ordered GeSe0.5Te0.5 (Pmc21, #26), nanosheet, 2-layer-thick film; r²SCAN+rVV10 (remark: doubtful); electron affinity (EA): 3.61 eV
ordered Sn0.25Ge0.75Se0.75Te0.25 (R3m, #160), (11-20) facet, 8.1 Å thick; DFT (LDA); electron affinity (EA): 4.31 eV
Pb6S2SeTe3 (C2/m, #12), (0 1 0) facet, 19.7 Å thick; DFT (LDA); electron affinity (EA): 4.41 eV
KInO2 (P63/mmc, #194), (11-20) facet, 6.6 Å thick; DFT (PBEsol); electron affinity (EA): 2.39 eV
Na2Tl3Br5, (100)-oriented slab, slab thickness of about 13 Å, surface indexed in the ordered cell; DFT (PBEsol); electron affinity (EA): 3.06 eV
Ag2CdSiS3Se (Cm, #8), (0 1 0) facet, 15.7 Å thick; HISS+SOC; electron affinity (EA): 4.17 eV
BaMgAsH (P3m1), (11-20) surface, 9.0 Å film; DFT (LDA); electron affinity (EA): 2.71 eV
Ga2PBi (I-42d, #122), (1 1 0) facet, 10.4 Å thick; SCAN; electron affinity (EA): 4.09 eV
tin(II) selenide (P21/m, #11), nanosheet, 2-layer-thick film; rVV10 (remark: doubtful: the cells may differ in a second way, such as a distortion that only some of them made, so their differences needn't come from the stated change); electron affinity (EA): 3.73 eV [measured: SnSe (orthorhombic (GeS-type, Pnma)): electron affinity = 4.03 eV ((100) face, photoemission plus optical absorption)]
Hg2Zn3Se2Te3 (R3m), (11-20) surface, 8.6 Å film; DFT (LDA); electron affinity (EA): 4.37 eV
KTl2Br3 (Immm, #71), (0 1 0) facet, 13.1 Å thick; DFT (PBEsol); electron affinity (EA): 2.42 eV
Ag2HgGeS2Te2 (Fmm2, #42), (1 1 0) facet, 6.0 Å thick; HSE12 (remark: doubtful: this k-mesh is coarse for a metal); electron affinity (EA): 3.73 eV